DFT results

Crystal; Symmetry; System; Functional; Remark; Result; measured
rhombohedral HfTi₂SrO₆; R32, #155; -; DFT (PBE); -; "DOS within ~0.2 eV of EF 0.391 states/eV per atom; spin polarization near EF 53.40 %; maximum atom-resolved spin moment 0.488 μB"; -
monoclinic NiCo₂RuSi₈; C2/m, #12; -; SevenNet-0 (machine-learned potential); -; atomic volume 13.6 Å³ per atom; -
α-tin monosulfide; Pnma, #62; +1.2% isotropic strain within the (100) plane; HSE06@PBE; -; calculated bandgap energy 1.57 eV; unstrained SnS (Pnma): band gap = 1.1 eV
Ge9Si; I-4m2; -; r2SCANh; doubtful: the step to a band edge, which was taken from another method's bands, may not hold here; calculated minimum direct band gap 1.002 eV; -
hexagonal ZnPbTe₂; P-6m2, #187; -; rev-vdW-DF2; -; E_f -0.17 eV per atom; -
orthorhombic MoSi₂C₃; Imm2, #44; uniaxial [100] strain of -2.25%; MACE-MPA-0 (machine-learned potential); -; atomic volume 11.3 Å³ per atom; -
triclinic Pt₂ZnCdF₁₂; P-1, #2; -1.5% isotropic strain within the (001) plane; DFT (PBE); -; calculated bandgap energy 2.01 eV; -
trigonal Si₆GeC₅; P31m, #157; uniaxial [11-20] strain of +3%; r2SCAN meta-GGA; -; average Poisson strain -0.388 %; -
trigonal Ga₆PAs₅; P3m1, #156; -; PET-OMAD-S (machine-learned potential); -; "arithmetic mean of the Voigt and Reuss shear moduli 38.07 GPa; modulus of elasticity (Hill average) 95.74 GPa; elastic constant C11 124.5 GPa; elastic constant C12 40.31 GPa; elastic constant C13 32.17 GPa; elastic constant C33 133.7 GPa"; -
rhombohedral PtCo₃Si₄; R3, #146; -; DFT-LDA; -; DOS within ~0.2 eV of EF 0.438 states/eV per atom; -
B2 PdMg; -; -; EAM (force field); -; atomic volume 18.0 Å³ per atom; volume = 15.78 Å³/atom (diffraction)
GeHfN2; R-3m; -; optB88-vdW; -; "direction-averaged hole mass mh (harmonic mean) 0.274 mₑ; arithmetic mean of the Voigt and Reuss shear moduli 100.3 GPa; modulus of elasticity (Hill average) 248.8 GPa; elastic constant C11 328.6 GPa; elastic constant C12 79.71 GPa"; -
hexagonal Ga₂TeSe; P6₃mc, #186; -; r2SCAN+D3(BJ); doubtful; electron band mass 0.14 mₑ; -
tetragonal TiAl₂SrO₆; P4/mmm, #123; -; MACE-MPA-0 (machine-learned potential); -; "arithmetic mean of the Voigt and Reuss shear moduli 104.4 GPa; modulus of elasticity (Hill average) 263.4 GPa; elastic constant C11 326.1 GPa; elastic constant C12 132.8 GPa; elastic constant C13 96.66 GPa; elastic constant C33 351.9 GPa"; -
NaLiTi2O4; C2/m; -2% biaxial strain in the (001) plane; DFT (PBEsol); -; "distance from oxygen to the furthest atom in its first coordination sphere 2.254 Å; strain along the (001) plane normal 0.985 %"; -
tetragonal zirconium dioxide (ZrO₂); P4₂/nmc, #137; -; DFT (PBEsol); -; electron band mass 0.76 mₑ; -
monoclinic GaIn₂YN₄; Cm, #8; -; DFT (PBE); doubtful; "average electronic part of the relative permittivity 8.143; orientationally averaged refractive index in the long-wavelength limit 2.854"; -
tetragonal RuZrN₂; P4/mmm, #123; -; DFT (PBE); -; atomic volume 11.1 Å³ per atom; -
TiCu; P-6m2; at 7.5 GPa; RPBE; -; "DOS within ~0.2 eV of EF 1.123 states/eV per atom; average Fermi velocity 2.827 10⁵ m/s"; -
L12 GaFe₃; -; -; SevenNet-l3i5 (machine-learned potential); -; lowest optical-branch frequency at the BZ center (negative for an imaginary mode) 161.4 cm-1; -
L12 NbRu3; Pm-3m; -0.8% biaxial strain in the (001) plane; r2SCAN meta-GGA; -; atomic volume 14.4 Å³ per atom; -
trigonal Ga₈TeSe₇; P3m1, #156; -; PBEsol+D3; doubtful: it includes the strain energy of another functional's geometry; E_f -0.54 eV per atom; -
monoclinic GaBiO₃; C2/m, #12; -; DFT (PBE); -; electron band mass 1.00 mₑ; -
Co3Pt2Cu3; P-4m2; +0.75% uniaxial strain along [001]; DFT (PBEsol); -; magnetization M 0.75 μ_B/atom; -
cubic AlGe₂TaO₆; Fm-3m, #225; under an applied pressure of 8 GPa; DFT (PBE); -; atomic volume 11.1 Å³ per atom; -
Mg2Pb3Se5; I4/mmm; -0.8% uniaxial strain along [100]; DFT (PBE); -; calculated bandgap energy 0.63 eV; -
trigonal V₃Zn₂O₈; P31c, #159; -; PBE+U; -; "unit cell dimension a 5.925 Å; c-axis length 9.538 Å"; -
HfSSe; -; 2D form, uniaxial Δa/a0 = +3.2% at fixed transverse dimensions, with a the shortest lattice vector; DFT (PBE); -; valence band maximum below the vacuum level 5.96 eV; -
tetragonal NiCo₃Fe₄; P4/mmm, #123; -; DFT (PBE); -; "DOS within ~0.2 eV of EF 1.006 states/eV per atom; spin polarization near EF -71.23 %; maximum atom-resolved spin moment 2.818 μB"; -
rhombohedral Zr₂CO; R-3m, #166; -; DFT (PBEsol); -; DOS within ~0.4 eV of EF 0.316 states/eV per atom; -
orthorhombic WZrSi₂; Pmmm, #47; -; r2SCAN meta-GGA; -; distance from silicon to the furthest atom in its first coordination sphere 3.034 Å; -
Sn4C3Ge; R3m; -; rVV10; -; DOS within ~0.2 eV of EF 0.235 states/eV per atom; -